Computed values

- SiC3N4 [Pm]: DFT-r2SCAN formation energy per atom 0.24 eV/atom
- Co3NiF4Br4 [Cm]: DFT-HSE06 largest local magnetic moment (spin contribution) 2.671 Bohr magnetons
- fluorite-type CoSi2 [Fm-3m]: GFN1-xTB (tight binding) volume per atom 13.7 Å^3/atom [measured: volume 12.87 Å³/atom (diffraction)]
- GaAlB2P4 [Amm2]: DFT-HSE06 computed Eg^dir 1.519 eV